compound & symmetry & system & method & remark & result & measured \\
\hline
TiSe2 & - & sheet & GGA-PBEsol & - & conduction band minimum below the vacuum level 5.66 eV & - \\
rhombohedral Cd$_{2}$Pt$_{2}$VCr & R3m, no. 160 & - & PET-OMat-S (machine-learned potential) & not the ground state & average volume per atom 19.1 Å³ per atom & - \\
tetragonal NbLi$_{2}$Se$_{2}$ & P$\bar{4}$m2, no. 115 & biaxial ε$_{∥}$ = +0.8%, (001) plane & r²SCAN & - & average volume per atom 20.6 Å³ per atom & - \\
TaPtSe4 & C2/c & - & PBE+D3(BJ) & - & enthalpy of formation -0.49 eV/atom & - \\
cubic NiFe$_{3}$N & Pm$\bar{3}$m, no. 221 & - & r²SCAN & - & D(E) averaged from about 0.2 eV below to about 0.2 eV above E$_{F}$ 0.717 states/eV per atom; spin polarization around the Fermi energy -71.79 %; largest atomic spin magnetic moment 2.745 Bohr magnetons & - \\
TaPbS2 & P63/mmc & - & GGA-PBE & - & average volume per atom 22.4 Å³ per atom & - \\
monoclinic ZrHfO$_{4}$ & P2$_{1}$/m, no. 11 & ε$_{biax}$ = +2.4% in the (010) plane, all other strains zero & PBE+rVV10L & - & calculated E$_{g}$^dir 4.258 eV & - \\
ZnWO4 & P2/c & +0.75% uniaxial strain along [100] & GGA-PBEsol & - & cell parameter a 4.706 Å; lattice constant b 5.701 Å; c-axis length 4.917 Å; volumetric mass density 7.885 g/cm^3; mean nearest-neighbour (NN) spacing 1.881 Å; shortest Zn nearest-neighbour distance 2.039 Å & ZnWO4 (wolframite, P2/c): a = 4.68, b = 5.712, c = 4.933 Å (powder x-ray diffraction, on the paper's own axes); unstrained ZnWO4 (wolframite, P2/c): density = 7.872 g/cm³ (298 K, X-ray diffraction) \\
monoclinic AlAuFe$_{3}$B$_{7}$ & Pm, no. 6 & - & GGA-PBEsol & - & enthalpy of formation -0.05 eV/atom & - \\
monoclinic Ni$_{8}$GeSi$_{7}$ & Pm, no. 6 & - & DFT-LDA & doubtful: it includes the strain energy of another functional's geometry & enthalpy of formation -0.55 eV/atom & - \\
GeZrTi2O8 & I-4m2 & - & SevenNet-0 (machine-learned potential) & - & average volume per atom 12.1 Å³ per atom & - \\
rhombohedral InAlSc$_{8}$N$_{10}$ & R$\bar{3}$m, no. 166 & at a pressure of 6 GPa & GGA-PBE & - & ΔV/V -2.807 % & - \\